BaSrAuO2I [C2/m] by PBEsol → average high-frequency dielectric constant 4.262, orientationally averaged refractive index in the long-wavelength limit 2.064
Rb2Ca2SbBi [P4mm], uniaxial [100] strain of +3% by r2SCAN (remark: without LO-TO splitting) → maximum zone-center phonon frequency (no LO-TO splitting) 192 cm^-1
Zr3C2 [P-3m1], under biaxial strain of -0.75% in the (11-20) plane by PET-MAD-S 1.6 (machine-learned potential) → average volume per atom 15.8 Å3/atom
tau-MnAl [P4/mmm], -2.4% biaxial strain in the (110) plane, other dimensions held by r2SCAN (remark: without LO-TO splitting) → maximum zone-center phonon frequency (no LO-TO splitting) 355 cm^-1
CrGeF6 [R-3] by r2SCAN → B0 27 GPa
ordered Si0.1Ge0.9 [I-4m2], ε = +1.6% along [110], all other strain components zero by HSE06 → lowest optical phonon frequency at Γ (imaginary shown as negative) 67.33 cm^-1
InAlAsSb [Pmm2], -2.4% biaxial strain in the (100) plane by r2SCAN → energy difference ΔE with respect to the unstrained lattice 12.34 meV atom⁻¹, mean in-plane stress (negative in compression) -2.896 GPa
RbZn5 [P6/mmm] by r2SCAN → DOS within ~0.2 eV of EF 0.392 states/eV per atom, Drude ħω_p (rms average over x, y and z) 6.202 eV, intraband plasma energy for polarisation parallel to the basal plane 4.482 eV, c-axis unscreened plasma energy 8.674 eV, directionally averaged resistivity–mean free path product 11.78 10⁻¹⁶ Ω m², in-plane ρλ product 19.23 10⁻¹⁶ Ω m²
lanthanum silver oxysulfide [Cmme] by r2SCAN → formation energy per atom -2.26 eV atom⁻¹
MoBr6 [P-31m], at 3 GPa by r2SCAN+D3(BJ) → volume change -11.20 %
CuPS3 [P42/mnm], at 2 GPa by LDA → average volume per atom 18.3 Å3/atom
ordered AlTe0.25Se0.25S0.5 [R3m] by vdW-DF3-opt2 → me* 0.47 mₑ
KScTe2 [P6_3/mmc], constrained to the RbScTe2 lattice by HSEsol → calculated smallest direct gap 2.135 eV
ordered Cd0.5Hg0.5S [P3m1], 2/2 superlattice by r2SCAN → average volume per atom 25.7 Å3/atom
cadmium metastannate [P2_1/m], uniaxial [010] strain of -0.75% by WC → calculated smallest direct gap 0.583 eV [observed: unstrained CdSnO3 (Pnma): band gap 3.0 eV (powder)]
TiCuAl [Imma] by PBEsol → average volume per atom 14.2 Å3/atom